Sr7Cu8ZnO16 [Cm] / HSE06 / theoretical E_g 2.14 eV
Bi4Cs2Se7 [P2_1/m, no. 11] / HSE06 / theoretical E_g 1.25 eV
Hf5MgN6 [C2/m, no. 12] / r2SCAN / theoretical E_g 0.00 eV
silver thiophosphate [Pmn2_1, no. 31] / HSE06 / theoretical E_g 2.24 eV; vs experiment: band gap = 2.43 eV (powder, diffuse reflectance)